{"compound": "Ge3SiO8", "space_group": "#10", "system": "+1.6% biaxial strain in the (010) plane", "method": "DFT (PBEsol)", "largest O–ligand distance in the first coordination shell [Å]": 1.968, "lattice strain Δd/d_0 of the (010) planes [%]": -0.912}
{"compound": "HfZr2Nb2N5", "space_group": "#8", "system": "+1.5% uniaxial strain along [010]", "method": "DFT (PBEsol)", "largest Hf–ligand distance in the first coordination shell [Å]": 2.283, "average Poisson strain [%]": -0.413}
{"compound": "BAl3N2P2", "space_group": "#6", "method": "PET-OMat-S (machine-learned potential)", "formation enthalpy [eV per atom]": -0.70}
{"compound": "Ag2O3", "space_group": "#224", "method": "r²SCAN+D3(BJ)", "average volume per atom [Å³/atom]": 12.5, "experimental value": "Ag2O3 (Fdd2): volume 12.36 Å³/atom (diffraction)"}
{"compound": "PtPdSi2", "space_group": "Pmn21", "system": "-1.2% uniaxial strain along [100]", "method": "revPBE", "average DOS within approximately ±0.2 eV of the Fermi level [states/eV per atom]": 0.256, "strain energy per atom [meV/atom]": 0.888, "applied uniaxial stress (σ > 0 for tension) [GPa]": -1.367}
{"compound": "HInO2", "space_group": "#31", "method": "DFT (r2SCAN)", "average volume per atom [Å³/atom]": 10.0, "experimental value": "volume 9.80 Å³/atom (diffraction)"}
{"compound": "GeI2", "system": "free-standing 2D crystal", "method": "PBE0@PBE", "valence band maximum below the vacuum level [eV]": 6.78}
{"compound": "CdSnCl4", "system": "free-standing 2D crystal", "method": "HSE03", "calculated bandgap energy [eV]": 3.72}
{"compound": "Ga3AlO6", "space_group": "#8", "system": "-2.25% biaxial strain in the (010) plane", "method": "DFT (PBE)", "calculated minimum direct energy gap [eV]": 3.098, "experimental value": "Al0.5Ga1.5O3 (alloy, monoclinic beta, C2/m): band gap 5.15 eV (film, XPS energy loss onset)"}
{"compound": "WNbAlN3", "space_group": "#189", "method": "vdW-DF-cx", "remark": "doubtful: it includes the strain energy of another functional's geometry", "energy difference ΔE with respect to the P-6 ordered configuration [meV/atom]": -8.956}
{"compound": "TaMoN", "space_group": "#156", "method": "DFT (r2SCAN)", "average DOS within approximately ±0.2 eV of the Fermi level [states/eV per atom]": 0.618, "Fermi velocity averaged over the Fermi surface [10⁵ m/s]": 5.549}
{"compound": "ZnGeAs2", "space_group": "#160", "method": "SevenNet-l3i5 (machine-learned potential)", "formation enthalpy [eV per atom]": -0.12, "experimental value": "ZnGeAs2 (I-42d): formation enthalpy -73.2 kJ/mol"}